When Mg₃Ni₂PdGa₃ intermetallic (space group #174) (uniaxial [11-20] strain of +2%) is calculated with DFT-r2SCAN, the average lateral strain is -0.659 %.
When the tin lead silicide Sn₂Pb₃Si₃ (space group #38) is calculated with SevenNet-l3i5 (machine-learned potential) (remark: without LO-TO splitting), the highest optical phonon frequency at Γ is 299 cm-1.
When Ta₃Ir₂PdGaAlIn (space group #6) (uniaxial [001] strain of -0.75%) is calculated with DFT-PBEsol, the mean density of states in a window of roughly ±0.2 eV centred on EF is 0.457 states/eV per atom, the ΔE vs. the undeformed cell is 0.726 meV atom⁻¹ and the σ (uniaxial, tension positive) is -1.749 GPa.
We ran DFT (LDA) on Nb₇In intermetallic (space group #65) (under 3 GPa pressure) and found that its calculated band-gap energy is 0.00 eV.
We ran DFT-r2SCAN on the tin gallium hydride SnGaH₅ (space group #71) and found that its mean density of states in a window of roughly ±0.2 eV centred on EF is 0.158 states/eV per atom.
We ran PET-OMAD-S (machine-learned potential) on CGe₂Si₅ (space group #25) and found that its enthalpy of formation is 0.19 eV/atom.
When the nickel platinum selenide NiPtSe₂ (space group #58) is calculated with DFT-PBEsol, the volume per atom is 16.7 Å³/atom.
We ran DFT-r2SCAN on the titanium palladium germanide TiPd₄Ge₃ (space group #139) and found that its elastic stiffness constant C33 is 156.7 GPa, its elastic stiffness constant C44 is 14.48 GPa, its polycrystalline Poisson's ratio ν (Hill average) is 0.443, its longitudinal wave speed cL in a polycrystal is 4.248 km s⁻¹, its aggregate shear-wave velocity VS is 1.358 km s⁻¹ and its Debye temperature ΘD from the average sound velocity is 185.2 K.
When RaMgPH (space group P3m1) is calculated with DFT-PBEsol, the reciprocal of the direction-averaged inverse hole effective mass is 0.666 m₀, the Hill-averaged shear modulus GH is 27.20 GPa, the modulus of elasticity (Hill average) is 67.51 GPa, the elastic stiffness constant C11 is 99.47 GPa and the elastic stiffness constant C12 is 41.68 GPa.
We ran DFT (LDA) on NpNi2 (space group R-3m) and found that its volume per atom is 13.3 Å³/atom. Measurements on NpNi2 (Fd-3m) find a volume of 14.90 Å³/atom (diffraction).
We ran SevenNet-l3i5 (machine-learned potential) on Au₆PNbS₈ (space group #115) and found that its enthalpy of formation is -0.15 eV/atom.
We ran PET-OMat-S (machine-learned potential) on RbRh3O6 (space group C2/m) and found that its bulk modulus B is 52 GPa.